Simulation summary

At the rVV10 level, SnGeO2 [Pc, monoclinic] shows an energy of formation of -1.39 eV/atom.
According to r²SCAN, silver hexafluorotantalate [P4_2/mcm, tetragonal] has an energy of formation of -2.97 eV/atom.
According to LDA, HgP2 [P-3m1] (remark: doubtful: it relaxed to a cell whose proportions differ from the given one's by over 8%) has an energy of formation of 0.06 eV/atom.
According to PBEsol, Ba2RuTlO6 [Fm-3m, cubic] (remark: not the ground state) has an energy of formation of -1.74 eV/atom.
At the PBEsol+SOC level, PtAlPb [F-43m, cubic] shows an energy of formation of -0.33 eV/atom.
At the PBEsol level, LaRhAs [I4_1md, tetragonal] shows an energy of formation of -1.14 eV/atom.
According to vdW-DF2, CuAu-ordered CuInS2 [P-4m2] has an energy of formation of -0.62 eV/atom. When CuInS2 (I-42d) is measured, the formation enthalpy is -221.7 kJ/mol.
At the LAK level, AgBi3O6 [P2/m, monoclinic] (remark: doubtful: it includes the strain energy of another functional's geometry) shows an energy of formation of -1.03 eV/atom.